Calculated properties

With r2SCAN+rVV10, we obtain for Ti6RuGa2 [P-62m] a cell volume per atom of 16 Å³/atom. With DFT-r2SCAN, we obtain for TaZrSe2 [P63/mmc] a cell volume per atom of 22 Å³/atom. Calculations on Pd2AlSi [P21/c] with DFT-HSE06 yield a cell volume per atom of 15 Å³/atom. With DFT-HSE06, we obtain for β-MoB (-1.6% strain applied along the [010] axis) a cell volume per atom of 10 Å³/atom. In experiments on unstrained MoB (I41/amd), the volume is 10.23 Å³/atom (diffraction). With PET-OMat-S (machine-learned potential), we obtain for Y2Nb3VGe4 [C222, No. 21] a cell volume per atom of 19 Å³/atom. With DFT-PBEsol, we obtain for NbZrW2C4 [P2/m] a cell volume per atom of 11 Å³/atom. With PET-OMAD-S (machine-learned potential), we obtain for WCoRu3 [Cm, No. 8] (-0.5% strain applied along the [001] axis) a cell volume per atom of 13 Å³/atom. With DFT-PBEsol, we obtain for Ta3Pd [Cmmm, No. 65] (P = 8 GPa) a cell volume per atom of 16 Å³/atom. With MACE-MPA-0 (machine-learned potential), we obtain for CaY3Al8 [R3m, No. 160] a cell volume per atom of 21 Å³/atom. Calculations on ordered Cu3VS2Te0.5Se1.5 [Cm, No. 8] (+0.5% (001) biaxial strain) with SevenNet-0+D3(BJ) (machine-learned potential) yield a cell volume per atom of 20 Å³/atom. With PET-OMat-S (machine-learned potential), we obtain for NaHg2GaS4 [Ama2, No. 40] a cell volume per atom of 25 Å³/atom. Calculations on Mn2SiGe [P21] (+0.8% biaxial strain in the (001) plane) with PET-OMat-S (machine-learned potential) yield a cell volume per atom of 13 Å³/atom. Calculations on Pt3Ni4Ge4 [P3m1, No. 156] (+1.6% strain applied along the [0001] axis) with MACE-MPA-0 (machine-learned potential) yield a cell volume per atom of 15 Å³/atom. Calculations on Hg2Mn2SeTe3 [P3m1] with DFT-r2SCAN yield a cell volume per atom of 32 Å³/atom. Calculations on ordered Cd0.2Zn0.8Se0.8Te0.2 [R3m, No. 160] with DFT-PBEsol yield a cell volume per atom of 25 Å³/atom. With EAM (force field), we obtain for AuAg [R-3m, No. 166] a cell volume per atom of 17 Å³/atom.